Computed values

r²SCAN predicts that NaMgHBr2 (space group Pmmm) has a mean electron mass of 0.38 m_e. PBEsol gives zinc-blende SiGe (space group F-43m) (+3.6% biaxial strain in the (110) plane) (remark: without LO-TO splitting) a top optical phonon of 393 cm-1. Experiment gives Si0.5Ge0.5 (diamond-type random alloy, Fd-3m) a highest zone-centre phonon of 490 cm⁻¹ (film, 300 K, Raman scattering). r²SCAN predicts that In4Al2P3As3 (space group Cm) (remark: doubtful: it includes the strain energy of another functional's geometry) has an energy of formation of -0.47 eV/atom. SevenNet-l3i5 (machine-learned potential) gives SRO (space group Pnma) (-1% uniaxial deformation along [001]) an energy relative to the unstrained cell of 0.509 meV/atom and a uniaxial stress, positive in tension of -1.288 GPa. PET-OMat-S (machine-learned potential) predicts that TaNb2CN2 (space group C2) (remark: without LO-TO splitting) has a top optical phonon of 621 cm-1. PBE predicts that β-silicon nitride has a theoretical smallest direct gap of 4.409 eV. Measurements on Si3N4 (γ, spinel, Fd-3m) find a band gap of 5.05 eV. PBEsol predicts that Pb2ZrSnO6 (space group Pmm2) (+3.6% (010) biaxial strain) has a mean electron mass of 0.56 m_e. PBEsol predicts that L12 TiPt3 (space group Pm-3m) (+2.4% biaxial strain in (001), no Poisson relaxation) (remark: without LO-TO splitting) has a top optical phonon of 158 cm-1. PBE gives Zr4CoP (space group P4/mcc) a net moment of 0.00 μB/atom. HSE06 gives Zn4S3O (space group P3m1) (+2% biaxial strain in (0001), no Poisson relaxation) a theoretical band gap of 2.11 eV. PBE predicts that Li2Au3F6 (space group C2/m) has a density of 7.341 g/cm³, a mean distance to the nearest neighbour of 1.941 Å, a lattice constant a of 6.137 Å, a lattice constant b of 5.686 Å, a lattice constant c of 9.423 Å and a β of the conventional cell of 98.51 °. PBEsol gives L12 AgPt3 (-3% uniaxial deformation along [001]) a density of states within about 0.2 eV of the Fermi level of 0.894 states/eV per atom, a mean Fermi velocity of 4.286 10⁵ m/s, an energy relative to the unstrained cell of 5.124 meV/atom and a uniaxial stress, positive in tension of -3.376 GPa. r²SCAN gives a two-dimensional structure of platinum ditelluride an electron affinity of 4.06 eV. PBE+D3(BJ) gives CuInF4 (space group C2/m) (-1.6% (001) biaxial strain) (remark: doubtful; without LO-TO splitting) a top optical phonon of 414 cm-1. PBEsol gives CuIn2Sn2 (space group C2/c) (-0.5% (100) biaxial strain) (remark: doubtful) an energy relative to the unstrained cell of 0.444 meV/atom. r²SCAN gives Li3Ag2F5 (space group Immm) (+1.6% biaxial strain in (001), no Poisson relaxation) a hole mass (harmonic mean over directions) of 2.535 m_e. MACE-MPA-0 (machine-learned potential) predicts that HfTiGe2Si2 (space group C2) has a volume of 16.0 Å³/atom. PBEsol gives Hg2P3 (space group C2/m) a mean distance from the Hg site to its 2 nearest neighbours of 2.644 Å. PBE+D3(BJ) gives Ge2Si2C (space group R3m) a density of states within about 0.2 eV of the Fermi level of 0.141 states/eV per atom. PBE predicts that ordered Sn0.25Ge0.375Si0.375 (space group Pm) has a volume of 25.3 Å³/atom. LDA predicts that K3NaCuCl6 (space group R-3m) (remark: doubtful: it includes the strain energy of another functional's geometry) has an energy of formation of -1.64 eV/atom. PBE gives bcc iron (space group Im-3m) a density of 8.153 g/cm³, a mean distance to the nearest neighbour of 2.454 Å, a lattice constant a of 2.833 Å and a mean distance from the Fe site to its 8 nearest neighbours of 2.454 Å. In the lab, it shows a density of 7.87 g/cm³ (α) and a = 2.866 Å (bcc, powder XRD). PBEsol+D4 predicts that calcia (+3% (001) biaxial strain) has a lowest optical phonon at the zone centre (negative if imaginary) of 205.8 cm⁻¹ and a mean electronic relative permittivity of 3.840. As measured, unstrained CaO (rock-salt, Fm-3m) has an electronic permittivity of 3.3. RPBE predicts that Li2HOI (space group Pnma) (strained +5.4% in shear between [100] and [010]) has a theoretical band gap of 4.51 eV.